Simulation summary

AsO3Sb [P21/c] by rVV10 => atomic volume 16.4 Å^3/atom; vs measured: volume 16.33 Å³/atom (diffraction)
AlIn2N2Sb [Cm] by BEEF-vdW => atomic volume 19.6 Å^3/atom